Computed values

Compound  Space group  Case  Functional  Remark  Result  measured
cesium beryllium phosphide (CsBe$_4$P$_3$)  P4/mmm, No. 123  -1% uniaxial strain along [100]  GGA-PBEsol  doubtful  static dielectric constant κ 15  -
Au-Ag-Sn compound Au$_2$AgSn  P4/mmm, No. 123  -  GGA-PBEsol  -  electronic DOS in a window of about ±0.2 eV centered on the Fermi energy 0.276 states/eV per atom; ⟨v$_F$⟩ 10.12 10⁵ m/s; G$_H$ 23.88 GPa; Hill-averaged Young's modulus 67.04 GPa; C$_{11}$ 123.3 GPa; C$_{12}$ 110.9 GPa  -
COS  R3m  -  PBEsol+D3  without LO-TO splitting  highest-frequency Γ mode without LO–TO splitting 2015 cm^-1  COS (R3m): highest zone-centre phonon 2004 cm⁻¹ (film, 65 K, infrared transmission at normal incidence)
Be$_4$SeTe$_3$  P-4m2, No. 115  at 4 GPa  r²SCAN  -  relative change in volume ΔV/V$_0$ -5.467 %  -